DFT results

We ran r²SCAN+rVV10 on W2Hf2S3Te5 [Pm] and found that its N(E) within ~0.4 eV of EF is 0.513 states/eV per atom. When W2TiMoSe8 [Pmm2] is calculated with DFT (LDA), the N(E) within ~0.4 eV of EF is 0.316 states/eV per atom. We ran DFT-PBEsol on SnGe3Si2P8 [Pm] and found that its N(E) within ~0.4 eV of EF is 0.188 states/eV per atom. When cubic perovskite rubidium cobalt fluoride is calculated with DFT (LDA) (remark: doubtful: the average over energy may be far from the value at the Fermi level itself, and can even change the other way), the N(E) within ~0.4 eV of EF is 0.771 states/eV per atom. When Zr2TiMoSi8 [P2] (uniaxial strain ε = +2% along [100]) is calculated with LAK, the N(E) within ~0.4 eV of EF is 0.309 states/eV per atom. We ran PW91 on V4AlC3 MAX phase [P63/mmc] (+4.5% biaxial strain in the (0001) plane) and found that its N(E) within ~0.4 eV of EF is 0.577 states/eV per atom. When MgAg2SiTe4 [Ama2] is calculated with DFT-PBE (remark: doubtful), the N(E) within ~0.4 eV of EF is 0.318 states/eV per atom. We ran WC on Ti4MgZnS8 [F-43m] and found that its N(E) within ~0.4 eV of EF is 0.657 states/eV per atom and its spin polarization P close to the Fermi level is 7.69 %. We ran DFT-PBE on NbW3S4Se4 [P3m1] and found that its N(E) within ~0.4 eV of EF is 0.199 states/eV per atom. When AuMnSb [I-4m2] is calculated with DFT-PBEsol, the N(E) within ~0.4 eV of EF is 0.282 states/eV per atom and the maximum spin magnetic moment on a single atom is 4.046 μ_B. In the lab, AuMnSb (F-43m) shows an ordered moment of 4.2 μB (for Mn). We ran DFT-PBE on Ag3CuAl8 [C222] (remark: doubtful) and found that its N(E) within ~0.4 eV of EF is 0.325 states/eV per atom. We ran DFT-PBE on TaMo5N6 [C2/m] (ε_biax = +2% in the (001) plane) and found that its N(E) within ~0.4 eV of EF is 0.420 states/eV per atom. We ran LAK on simple cubic silicon (optimized from Pm-3m input geometry) and found that its N(E) within ~0.4 eV of EF is 0.408 states/eV per atom. When W2Re2S4TeSe3 [Pm] (under 2 GPa) is calculated with PBE+D3(BJ), the N(E) within ~0.4 eV of EF is 0.386 states/eV per atom. We ran revPBE on NbMoN2 [Cm] (ε_biax = +1% in the (001) plane) and found that its N(E) within ~0.4 eV of EF is 0.384 states/eV per atom. We ran AM05 on TiWAl2Co2 [Pm] and found that its N(E) within ~0.4 eV of EF is 1.062 states/eV per atom.